W2S3Te, sheet by WC => calculated minimum direct band gap 1.573 eV
Ge9Si in R3m, +1.2% biaxial strain parallel to (0001) by LDA (remark: doubtful: the gap is so narrow that the bands may be crossed or inverted) => calculated minimum direct band gap 0.158 eV
BiLi2SbO6 in P4/m by WC (remark: doubtful: the gap is so narrow that the bands may be crossed or inverted) => calculated minimum direct band gap 0.688 eV
MoWTe4, sheet by PBE => calculated minimum direct band gap 0.970 eV
SnGeSeTe in Pmn21 by HSE06@PBE => calculated minimum direct band gap 0.882 eV
silica in P6222, +1.6% biaxial strain parallel to (10-10) by HSE06@PBE => calculated minimum direct band gap 7.433 eV [lab value: unstrained SiO2 (P42/mnm): optical gap 8.75 eV (single crystal, 290 K, optical absorption threshold)]
TiZr2HfO8 in I-4 by r²SCAN => calculated minimum direct band gap 3.966 eV
hafnia in Pca21, under 8 GPa by r²SCAN => calculated minimum direct band gap 5.128 eV [lab value: HfO2 (phase not stated) at ambient pressure: smallest direct gap 5.9 eV]
SnHf3O8 in Cmmm by SCAN => calculated minimum direct band gap 2.644 eV
Al3ScC3 in P63/mmc, +1.5% biaxial strain parallel to (0001) by HSEsol => calculated minimum direct band gap 2.264 eV
Pb2Cs2Br3I3 in Cmmm, +0.75% biaxial strain parallel to (010) by PBE => calculated minimum direct band gap 1.403 eV [lab value: Pb2Cs2Br3I3 (alloy, Pnma): band gap 2.17 eV (film, 295 K, optical absorption)]
AlGa2P3 in P3m1, ε = +2.4% along [1-100], all other strain components zero by GW (G₀W₀@PBE) => calculated minimum direct band gap 2.460 eV
KSrLaTeO6 in F-43m, on the lattice of AgSrLaTeO6 by HSE06 => calculated minimum direct band gap 4.897 eV
In2GeSiO7 in Cm, +2.4% biaxial strain parallel to (010) by PBE0@PBE => calculated minimum direct band gap 4.549 eV
ScLa3O6 in Pm, lattice fixed to that of La3YO6 by HSE06 => calculated minimum direct band gap 5.175 eV
AgRbO in I4/mmm, lattice fixed to that of CsAgO by PBE+D3(BJ) => calculated minimum direct band gap 1.391 eV
Cd6SSe2Te3 in P3m1 by B3LYP => calculated minimum direct band gap 1.196 eV
Sc2LuLaO6 in Pm by mBJ => calculated minimum direct band gap 4.547 eV
GeSiO4 in Cmmm by HSE06 => calculated minimum direct band gap 5.105 eV
AlGaAs2 in P-4m2, lattice fixed to that of GaAlP2 by PBEsol => calculated minimum direct band gap 1.075 eV
rock-salt sodium hydride by PBEsol => calculated minimum direct band gap 4.521 eV
MoSSe in P-6m2 by HSE06@PBE (remark: doubtful: the step to a band edge, which was taken from another method's bands, may not hold here) => calculated minimum direct band gap 0.796 eV
Sn2Sb2O7 in P21/c by PBEsol => calculated minimum direct band gap 1.818 eV
Al2BiLaO6 in R32, under 7.5 GPa by SCAN => calculated minimum direct band gap 3.220 eV
AlIn2N3 in Imm2, ε_[001] = -2.4%, uniaxial by LAK => calculated minimum direct band gap 1.344 eV
alpha-sodium metavanadate, (100)-plane biaxial strain: +1%, cell clamped out of plane by HSE06 => calculated minimum direct band gap 4.845 eV [lab value: unstrained NaVO3 (C2/c): band gap 3.1 eV (powder, 295 K, diffuse reflectance)]
SnSi3CGe3 in Cm, -2.25% biaxial strain in the (001) plane, other dimensions held by GFN1-xTB (tight binding) (remark: doubtful: the gap is so narrow that the bands may be crossed or inverted) => calculated minimum direct band gap 0.353 eV
moissanite-6H (silicon carbide), initial structure: P63mc, variant 1 by HSE06@PBE => calculated minimum direct band gap 4.187 eV [lab value: SiC (3C, F-43m): smallest direct gap 6.0 eV (298 K)]
CdSnO2 in P21/m, at 12 GPa by vdW-DF-cx => calculated minimum direct band gap 0.438 eV
Mo4SSeTe6 in Pm by HSE06@PBE => calculated minimum direct band gap 1.260 eV
Ga4P3Sb in Amm2, ε_[100] = +1%, uniaxial by LAK => calculated minimum direct band gap 0.575 eV
arsenic pentafluoride in I4/m, under 0.5 GPa by HSE06@PBE => calculated minimum direct band gap 6.157 eV